DFT results

GeSi4C5 (I-4) by MACE-MPA-0 (machine-learned potential) → bulk modulus B 206 GPa
CdCoO2 (Pmc21), spins ferromagnetic by r2SCAN → magnetic moment per atom 0.8 μB per atom
V2FeSi (Fm-3m) by PET-OMat-S (machine-learned potential) (remark: not the ground state) → single-crystal elastic constant C11 139.1 GPa, single-crystal elastic constant C12 230.7 GPa, single-crystal elastic constant C44 75.81 GPa
NbRu2Ag (Fm-3m) by PET-MAD-S 1.6 (machine-learned potential) → modulus of rigidity (Hill average) 59.70 GPa, VRH Young's modulus 163.6 GPa, single-crystal elastic constant C11 249.3 GPa, single-crystal elastic constant C12 190.1 GPa, single-crystal elastic constant C44 95.14 GPa, Poisson's ratio (Hill) 0.370
Ga2AlAu3S3Se3 (No. 8) by LDA (remark: doubtful: it includes the strain energy of another functional's geometry) → ΔE_f -0.3 eV per atom
PtRuCo2Si8 (No. 25) by PBEsol (remark: doubtful: it includes the strain energy of another functional's geometry) → ΔE_f -0.5 eV per atom
cubic perovskite barium zirconium oxide, under uniaxial strain of +2.4% in the [111] direction, other dimensions fixed by GW (G0W0 from LDA) → calculated energy band gap 4.8 eV [expt.: unstrained BaZrO3 (perovskite, Pm-3m): band gap = 5.0 eV (powder, optical spectroscopy)]
ordered Ge0.375Si0.625 (No. 8), [100] axis strained uniaxially by +0.75% by PBEsol → lowest optical phonon frequency at Γ (imaginary shown as negative) 76.09 cm^-1